DFT results

Compound & Symmetry & Case & Theory & Result & lab value \\
\hline
CaZn$_{2}$P$_{2}$ & P$\bar{3}$m1, No. 164 & on the r2SCAN structure & an optimally tuned hybrid with spin-orbit coupling & theoretical band gap 1.53 eV & - \\
Li$_{2}$ZnGe & F$\bar{4}$3m, No. 216 & on the r2SCAN structure & G0W0@r²SCAN & theoretical band gap 0.41 eV & - \\
Cu2MnIn & Fm-3m & - & r²SCANh & spin magnetic moment μ$_{S}$ on the manganese atom 4.18 μ_B & - \\
MgCr2O4 & Cmcm & - & rev-vdW-DF2 & second-order elastic constant C$_{33}$ 368 GPa; second-order elastic constant C$_{44}$ 120 GPa; second-order elastic constant C$_{66}$ 121 GPa & - \\
LuIr2 & Fd-3m & - & rev-vdW-DF2 & average volume per atom 17.4 Å³ per atom & volume = 17.30 Å³/atom (diffraction) \\
Ni$_{31}$Si$_{12}$ & P321, No. 150 & - & revPBE+D3 & lattice parameter along the a axis 6.561 angstrom; c 12.057 angstrom & a = 6.671, c = 12.288 Å (hexagonal, X-ray diffraction) \\
rock salt niobium carbide & - & - & PBE0 & net magnetic moment μ 0.00 μ_B/atom & - \\
Th3P4-type La$_{3}$Te$_{4}$ & - & - & vdW-DF3-opt2 & average volume per atom 31.7 Å³ per atom & volume = 31.79 Å³/atom (diffraction) \\
UAl3 & Pm-3m & - & RPBE & spin magnetic moment μ$_{S}$ on the uranium atom 2.12 μ_B & - \\
cubic barium titanate & Pm$\bar{3}$m, No. 221 & - & LAK & bulk modulus B$_{0}$ 176 GPa & bulk modulus = 200 GPa (cubic perovskite) \\
ilmenite iron(II) titanate & R$\bar{3}$, No. 148 & - & r²SCANh & bulk modulus B$_{0}$ 192 GPa & bulk modulus = 177 GPa (ilmenite, K' fixed at 4, high-pressure X-ray diffraction) \\
ferruccite (sodium tetrafluoroborate) & - & - & B3LYP & lattice parameter along the a axis 6.886 angstrom; lattice constant b 6.311 angstrom; c 6.847 angstrom & a = 6.842, b = 6.272, c = 6.795 Å (293 K, synchrotron powder XRD, on the paper's own axes) \\
C14 Laves phase NbFe$_{2}$ & - & - & B3LYP & spin magnetic moment μ$_{S}$ on the niobium atom 0.50 μ_B; spin magnetic moment μ$_{S}$ on the iron atom 2.93 μ_B & - \\
scheelite-type calcium molybdate & I4$_{1}$/a, No. 88 & - & revTPSS & second-order elastic constant C$_{33}$ 123 GPa; second-order elastic constant C$_{44}$ 33.0 GPa; second-order elastic constant C$_{66}$ 40.8 GPa & C33 = 126 GPa (single crystal, 293 K), C44 = 36.9 GPa (single crystal, 293 K), C66 = 46.1 GPa (single crystal, 293 K) \\
hexagonal terbium indate & P6$_{3}$cm, No. 185 & - & MS2 & E$_{form}$ -2.61 eV per atom & - \\
TiMn$_{2}$ & P6$_{3}$/mmc, No. 194 & - & SCAN & lattice parameter along the a axis 4.932 angstrom; c 7.809 angstrom & a = 4.832, c = 7.93 Å (C14) \\